- TiTa2Mo(010) surface (space group Immm, #71), thickness t = 9.2 Å: DFT-LDA calculated electronic band gap 0.00 eV
- TaPd2Cu (space group I4/mmm): DFT-LDA calculated electronic band gap 0.00 eV
- MgHfIr2 (space group Fm-3m, #225): r2SCAN meta-GGA calculated electronic band gap 0.00 eV
- V6GaRh (space group Pm-3, #200): BLYP calculated electronic band gap 0.00 eV
- Fe3PtPd2 (space group Pmmm): HSE06 hybrid DFT calculated electronic band gap 0.00 eV
- LaRuIrP2(100) surface (space group P4/nmm, #129), thickness t = 4.2 Å: HSE06 hybrid DFT calculated electronic band gap 0.00 eV
- NiCuTe(001) surface (space group P4/nmm, #129), thickness t = 5.8 Å: HSE06 hybrid DFT calculated electronic band gap 0.00 eV
- Y2Sc3GaN6(100) surface (space group C2/m, #12), thickness t = 6.9 Å: vdW-DF-cx calculated electronic band gap 0.67 eV
- Mg2Cd3Te5 (space group I-4m2): DFT (PBEsol) calculated electronic band gap 1.25 eV; vs measured: Cd0.6Mg0.4Te (alloy, F-43m): band gap 2.35 eV (film, 5 K)
- Ni5InSn2 (space group Cmmm, #65): HSE06 hybrid DFT calculated electronic band gap 0.00 eV
- gallium monoxide (space group Immm, #71): DFT (PBEsol) calculated electronic band gap 1.77 eV
- CaRhBi (space group Pnma), (100) surface, 7.3 Å film: HSE06 hybrid DFT calculated electronic band gap 0.00 eV
- MgY3N, (10-10)-oriented film, roughly 8 Å in thickness, a {211} face of the cubic parent, outermost yttrium substituted with lanthanum: SOGGA calculated electronic band gap 0.00 eV
- TaV5W6 (space group Immm, #71): HSE06 hybrid DFT calculated electronic band gap 0.00 eV
- CoNi, (001) film, about 8 Å thick ({10-11} on the underlying hexagonal axes), with Mn for the outermost Co: vdW-DF calculated electronic band gap 0.00 eV
- SrPtZn(11-20) surface (space group P-6m2, #187), thickness t = 10.8 Å: DFT-LDA calculated electronic band gap 0.00 eV